Simulation summary

Ga2InAs2Sb (space group P3m1, trigonal), neutral In on the As site (next to 1 Ga and 3 In), 24-atom supercell, referenced to the pure elements
functional: PET-OMAD-S (machine-learned potential)
formation energy: 2.0 eV

Al2GaScP4 (space group P4/mmm, tetragonal), (110) facet, 12.9 Å thick film
functional: r2SCAN
density of states within about 0.2 eV of the Fermi level: 0.293 states/eV per atom

Fe2RuPb (space group Fm-3m), (110) surface, 6.5 Å film
functional: PBEsol
mean distance to the nearest neighbour: 2.604 Å
distance between the film's outermost nuclei: 5.365 Å
shortest distance between two atoms: 2.528 Å

TaNbMo4P6 (space group Cm), S substituting for P (site 2 of 3), 1 in 12
functional: r2SCAN
lattice constant a: 11.31 Å
lattice constant b: 6.445 Å
lattice constant c: 5.661 Å
mean distance from the doped site to its 6 nearest neighbours: 2.486 Å
change in volume per atom: -0.039 %

ordered In0.25Al0.25Ga0.5P (space group Cm, monoclinic), (010) facet, 9.9 Å thick film
functional: r2SCAN
remark: doubtful: it includes the strain energy of another functional's geometry
surface energy: 0.8 J/m²

CrSi (space group P213), (001) surface, 6.8 Å film
functional: PBEsol
remark: doubtful
work function: 4.5 eV
measured: CrSi (P213): work function 3.47 eV (298 K)

Si2N2O, (110) surface slab, thickness ≈ 9 Å, As substituted for the outermost N
functional: LDA
calculated smallest direct gap: 1.483 eV

HfZr3S8 (space group P-3m1), sheet, 1 layer
functional: LDA
electron affinity: 5.6 eV

cubic Na3PS4, (001) facet, 10.4 Å thick film
functional: PBEsol
ionization energy: 5.8 eV

TiSiO4 (space group F-43m)
functional: rigid-ion Morse (force field)
shear modulus (Hill average): 34.41 GPa
Young's modulus (Hill average): 93.36 GPa
highest zone-centre vibration of the computed cell: 1057 cm⁻¹
Poisson's ratio (Hill average): 0.357
longitudinal speed of sound in a polycrystal: 8.935 km/s
transverse speed of sound in a polycrystal: 4.217 km/s

B6P (space group R-3m, rhombohedral), neutral B-site vacancy (next to 5 B and 1 P), 28-atom supercell, P-rich conditions
functional: PBE
formation energy: 4.5 eV

ordered InP0.25As0.5Sb0.25 (space group Pm, monoclinic)
functional: PBE
volume: 31 Å³ per atom

Cu4RbS3 (space group P4/mmm, tetragonal), Te-on-S substitution (8-fold site), 1-in-12 replacement
functional: PBEsol
substitution energy: 0.6 eV

ordered GeS0.5Se0.5 (space group P2_1/m, monoclinic), two-dimensional structure, 3-layer slab
functional: rev-vdW-DF2
ionization energy: 4.9 eV
measured: GeS0.5Se0.5 (alloy, Pnma): ionisation energy 5.6 eV (XPS)

rocksalt CaSe, (001) facet, 5.9 Å thick film
functional: PBEsol
ionization energy: 4.9 eV

ordered Hf0.75Zr0.25O2 (space group P-42m, tetragonal)
functional: PBE
volume: 11 Å³ per atom